Calculated properties

We ran HISS on LaAlSn in P-6m2 (remark: without LO-TO splitting) and found that its highest phonon wavenumber at q = 0 (without LO–TO splitting) is 326 cm⁻¹.
When MgB2SiN4 in I-42m is calculated with r2SCAN+D3(BJ)-ATM (remark: without LO-TO splitting), the highest phonon wavenumber at q = 0 (without LO–TO splitting) is 968 cm⁻¹.
When Cu2Ga2S5 in P-3m1 (on the lattice of Mn2Ga2S5) is calculated with r2SCAN+rVV10 (remark: without LO-TO splitting), the highest phonon wavenumber at q = 0 (without LO–TO splitting) is 412 cm⁻¹.
When Cs2LiMoF6 in No. 225 is calculated with DFT-PBEsol (remark: without LO-TO splitting), the highest phonon wavenumber at q = 0 (without LO–TO splitting) is 485 cm⁻¹.
We ran SevenNet-l3i5 (machine-learned potential) on Ca2Ni3Sn in No. 166 (remark: without LO-TO splitting) and found that its highest phonon wavenumber at q = 0 (without LO–TO splitting) is 215 cm⁻¹.
We ran DFT-PBEsol on SrCd5 in P6/mmm (remark: without LO-TO splitting) and found that its highest phonon wavenumber at q = 0 (without LO–TO splitting) is 135 cm⁻¹.
We ran DFT-HSE06 on Ta2Pd in No. 129 (remark: without LO-TO splitting) and found that its highest phonon wavenumber at q = 0 (without LO–TO splitting) is 197 cm⁻¹.
We ran PET-MAD-S 1.6 (machine-learned potential) on Lu2AsTe in R-3m (remark: without LO-TO splitting) and found that its highest phonon wavenumber at q = 0 (without LO–TO splitting) is 199 cm⁻¹.
We ran DFT-r2SCAN on A15 V3Sn in No. 223 (remark: without LO-TO splitting) and found that its highest phonon wavenumber at q = 0 (without LO–TO splitting) is 262 cm⁻¹.
We ran rigid-ion Morse (force field) on cubic CaZrO3 in No. 221 (remark: without LO-TO splitting) and found that its highest phonon wavenumber at q = 0 (without LO–TO splitting) is 926 cm⁻¹.
When Cu3Au-type CrPt3 (+1.5% (001) biaxial strain, out-of-plane dimension fixed) is calculated with PET-OMat-S (machine-learned potential) (remark: without LO-TO splitting), the highest phonon wavenumber at q = 0 (without LO–TO splitting) is 185 cm⁻¹.
We ran DFT-r2SCAN on KRhO2 in No. 227 (remark: without LO-TO splitting) and found that its highest phonon wavenumber at q = 0 (without LO–TO splitting) is 562 cm⁻¹.
When ordered Mg0.25Cd0.75Se in No. 160 is calculated with DFT-r2SCAN (remark: without LO-TO splitting), the highest phonon wavenumber at q = 0 (without LO–TO splitting) is 297 cm⁻¹.
We ran DFT-HSE06 on MgZr3N in No. 47 (under an applied pressure of 12 GPa) (remark: without LO-TO splitting) and found that its highest phonon wavenumber at q = 0 (without LO–TO splitting) is 642 cm⁻¹.
We ran PET-OMAD-S (machine-learned potential) on LaAsO4 in No. 88 (remark: without LO-TO splitting) and found that its highest phonon wavenumber at q = 0 (without LO–TO splitting) is 788 cm⁻¹.
When Sr2Cu2MgO2Se2 in I4/mmm is calculated with MACE-MPA-0 (machine-learned potential) (remark: without LO-TO splitting), the highest phonon wavenumber at q = 0 (without LO–TO splitting) is 549 cm⁻¹.
We ran DFT-PBEsol on full-Heusler HfPd2Sn (under biaxial strain of -0.8% in the (001) plane) (remark: without LO-TO splitting) and found that its highest phonon wavenumber at q = 0 (without LO–TO splitting) is 148 cm⁻¹.
We ran vdW-DF3-opt1 on Ta3Tl in No. 123 (remark: without LO-TO splitting) and found that its highest phonon wavenumber at q = 0 (without LO–TO splitting) is 181 cm⁻¹.
We ran DFT-PBEsol on RuAl2 in Fddd (at 2 GPa) (remark: without LO-TO splitting) and found that its highest phonon wavenumber at q = 0 (without LO–TO splitting) is 477 cm⁻¹.
We ran DFT-r2SCAN on IrPtNiSi3 in No. 160 (constrained to the CoPtNiSi3 lattice) (remark: without LO-TO splitting) and found that its highest phonon wavenumber at q = 0 (without LO–TO splitting) is 449 cm⁻¹.
Measurements on Te (P3221) at ambient pressure find a highest zone-centre phonon of 141 cm⁻¹ (Raman at room temperature). When Te in No. 148 (under an applied pressure of 0.5 GPa) is calculated with DFT-PBEsol (remark: without LO-TO splitting), the highest phonon wavenumber at q = 0 (without LO–TO splitting) is 126 cm⁻¹.
We ran PET-OMat-S (machine-learned potential) on TaPt in No. 129 (under biaxial strain of +1.5% in the (100) plane) (remark: without LO-TO splitting) and found that its highest phonon wavenumber at q = 0 (without LO–TO splitting) is 184 cm⁻¹.
Measurements on InSe (P63/mmc) find a highest zone-centre phonon of 227 cm⁻¹ (micro-Raman at room temperature). When beta-InSe in No. 194 is calculated with HSE06+D3 (remark: without LO-TO splitting), the highest phonon wavenumber at q = 0 (without LO–TO splitting) is 230 cm⁻¹.
When ordered Ba0.5Sr0.5Te in No. 160 is calculated with PBEsol+D3(BJ) (remark: without LO-TO splitting), the highest phonon wavenumber at q = 0 (without LO–TO splitting) is 156 cm⁻¹.